LaVI5O16 (P21/c): calculated and measured properties

### Volume
| source | value | notes |
|---|---|---|
| lab | 15.52 Å³/atom | 293 K, diffraction |
| r²SCAN+D3 | 15.19 Å³/atom | calculated |
| DFT-PBEsol | 14.98 Å³/atom | calculated |
| DFT-r2SCAN | 15.52 Å³/atom | calculated |
| DFT-HSE06 | 15.72 Å³/atom | calculated |
| SCAN | 15.28 Å³/atom | calculated |
| vdW-DF2 | 16.7 Å³/atom | calculated |
| PBE0 | 15.69 Å³/atom | calculated |
| MS2 | 15.32 Å³/atom | calculated |
| r²SCAN+rVV10 | 15.04 Å³/atom | calculated |
| DFT (LDA) | 14.13 Å³/atom | calculated |
| r²SCANh | 15.43 Å³/atom | calculated |
| DFT-PBE | 16.21 Å³/atom | calculated |
| RPBE | 17.87 Å³/atom | calculated |
| HSE06+D3 | 14.85 Å³/atom | calculated |